crystal, space group, system, method, remark, result, measured
LiCe2RuO6 (lithium cerium ruthenium oxide), "C2/m, No. 12", -, SevenNet-l3i5 (machine-learned potential), -, shear modulus (VRH average) 24.08 GPa; Hill Young's modulus E_H 66.96 GPa; Poisson's ratio (Hill) 0.390; isotropic aggregate V_P 4.484 km/s; polycrystalline transverse sound velocity 1.902 km/s; θ_D from the mean sound velocity 279.0 K, -
V5Al2C3 (vanadium aluminum carbide), "R-3m, No. 166", +4.5% shear strain between [1-100] and [11-20], GGA-PBEsol, -, DOS within ~0.2 eV of E_F 0.507 states/eV per atom; strain energy 10.66 meV/atom; shearing stress 6.887 GPa, -
NiPd7B4 (nickel palladium boride), "Cm, No. 8", "-2.4% uniaxial strain along [001], other dimensions held", SOGGA, -, DOS within ~0.4 eV of E_F 0.287 states/eV per atom, -
Ba2BiSb3O8, "Cm, No. 8", -, rev-vdW-DF2, -, harmonic mean of the directional hole effective masses 1.421 m0, -
W5Te8, C2/m, +1.5% uniaxial strain along [001], r²SCAN+rVV10, -, DOS within ~0.4 eV of E_F 0.542 states/eV per atom, -
Cr-Co-Al compound Cr6CoAl, "P4/mmm, No. 123", -, mBEEF, doubtful, DOS within ~0.2 eV of E_F 0.604 states/eV per atom; spin polarization near E_F 67.48 %; largest on-site spin moment 2.298 Bohr magnetons, -
Sn4AtI7, Cm, -, HSE06 hybrid DFT, doubtful: it includes the strain energy of another functional's geometry, E_form -0.63 eV atom⁻¹, -
ordered HgTe0.5S0.5, "P1, No. 1", +3.6% uniaxial strain along [100], GGA-PBEsol, -, cell length a 4.553 angstrom; lattice constant b 7.413 angstrom; c 10.49 angstrom; ρ_calc 8.535 g/cm³; mean nearest-neighbor separation 2.536 angstrom; minimum first-shell distance around Hg 2.413 angstrom, -
PbHg4S3Se2, "Imm2, No. 44", -, GGA-PBEsol, -, E_form -0.20 eV atom⁻¹, -
ordered Ta1.5Nb0.5O5, "Cm, No. 8", at 4 GPa, TM, doubtful, conduction-band effective mass 0.64 m0, -
C2Cl4N3P, "Cmcm, No. 63", at 2 GPa, rVV10, -, harmonic mean of the directional hole effective masses 1.481 m0, -
C7H4F2Se, "P21/m, No. 11", -, rVV10, -, B_0 10 GPa, -
ScIn2YN4 (scandium indium yttrium nitride), "Pmm2, No. 25", -, GGA-PBEsol, -, atomic volume 15.7 Å³ per atom, -
AgBiTe2 (silver bismuth telluride), "R3m, No. 160", -, PET-OMAD-S (machine-learned potential), -, atomic volume 36.4 Å³ per atom, AgBiTe2 (P-3m1): volume = 29.89 Å³/atom (diffraction)
Ti2MoGe6 (titanium molybdenum germanide), "C222, No. 21", +1% biaxial strain in the (001) plane, r²SCAN+SOC, -, calculated E_gap 0.00 eV, -
NiAs-type BaO, P63/mmc, at 16 GPa, GGA-PBEsol, -, conduction-band effective mass 0.43 m0, "BaO (phase not stated) at ambient pressure: electron mass = 0.59 m_e (600 K, Hall mobility)"
Sr2IrPtSi2 (strontium iridium platinum silicide), "P-4m2, No. 115", +5.4% shear strain between [100] and [001], PBEsol+SOC, -, DOS within ~0.2 eV of E_F 0.341 states/eV per atom, -
Co2N, Pnnm, -, MGGAC, -, DOS within ~0.2 eV of E_F 0.765 states/eV per atom, -
Al4Se4TeS, "Pmm2, No. 25", +1.5% biaxial strain in the (100) plane, HSE06 hybrid DFT, -, calculated minimum vertical band gap 3.368 eV, -
Ca4AgO5, I4/m, -, MACE-MPA-0 (machine-learned potential), -, atomic volume 13.9 Å³ per atom, -
Mg2PbCl6 (magnesium lead chloride), "P-31m, No. 162", -, PET-MAD-S 1.6 (machine-learned potential), -, E_form -1.90 eV atom⁻¹, -
Rh5Cu3, Cmmm, -, r2SCAN meta-GGA, -, "ρ_calc 11.21 g/cm³; mean nearest-neighbor separation 2.612 angstrom; cell length a 7.468 angstrom; lattice constant b 7.528 angstrom; c 3.716 angstrom; ⟨d_NN⟩ (Rh site, 12-fold coordination) 2.645 angstrom", -
InGaSSe, Pmn21, +1% biaxial strain in the (001) plane, r2SCAN meta-GGA, -, harmonic mean of the directional hole effective masses 0.711 m0; strain energy 0.654 meV/atom; mean in-plane normal stress in the tension-positive convention 0.507 GPa, -
Al4SiGeS10, "P1, No. 1", -, r2SCAN meta-GGA, -, conduction-band effective mass 1.00 m0, -